Simulation summary

crystal  symmetry  system  theory  remark  result  expt.
Cu4Ti3  I4/mmm  uniaxial [001] strain of -0.5%  EAM (force field)  doubtful: it relaxed to a cell whose proportions differ from the given one's by over 8%  mean atomic volume 14.4 Å³/atom  unstrained Cu4Ti3 (I4/mmm): volume = 13.86 Å³/atom (diffraction)
Pb3MgSe4  P4/mmm  -  GFN1-xTB (tight binding)  -  wavenumber of the lowest-lying optical phonon at the Brillouin zone centre (negative if imaginary) 30.11 cm⁻¹  -
GaVTa  Imma  under biaxial strain of -1% in the (100) plane  HSE06 hybrid DFT  without LO-TO splitting  maximum zone-center phonon frequency (no LO-TO splitting) 418 cm⁻¹  -
MgCaSi  F-43m  -  DFT (PBEsol)  -  harmonic mean of the directional hole effective masses 1.132 mₑ; modulus of rigidity (Hill average) 31.58 GPa; aggregate Young's modulus Y (VRH) 77.09 GPa; elastic constant C11 102.0 GPa; elastic constant C12 17.99 GPa  -
PtNiSi  P4/nmm  -  HSEsol+SOC  -  N(E) within ~0.4 eV of E_F 0.087 states/eV per atom  -
RbCs3As4H4  P1  at a pressure of 2 GPa  HSE06 hybrid DFT  -  calculated min. direct gap 1.217 eV  -
rock-salt CrC  -  -  HSE06 hybrid DFT  -  calculated band-gap energy 0.00 eV  -
Al2Ga3N5  Imm2  -  r2SCAN meta-GGA  -  transverse sound velocity v_t of the polycrystalline aggregate 4.879 km s⁻¹; θ_D from elastic constants 725.2 K  -
LiK2As  R3m  -  r2SCAN meta-GGA  -  ρ 2.258 g/cm³; nearest-neighbor distance averaged over all atoms 3.075 Å; lattice parameter along the a axis 4.893 Å; average distance from the As site to its 3 nearest neighbors 2.825 Å  -
Na4Ca4As3P  P-43m  -  HLE16  -  mean clamped-ion dielectric constant 5.146; n_avg (long-wavelength limit, mean over directions) 2.269; birefringence n_∥ − n_⊥ relative to the optic axis 0.000  -
NbIrAgAl  F-43m  -  r2SCAN meta-GGA  -  ρ 10.96 g/cm³; nearest-neighbor distance averaged over all atoms 2.744 Å; lattice parameter along the a axis 6.337 Å; average distance from the Ag site to its 8 nearest neighbors 2.744 Å  -
BeCd2MgSe4  Pm  -  PET-MAD-S 1.6 (machine-learned potential)  -  mean atomic volume 25.0 Å³/atom  -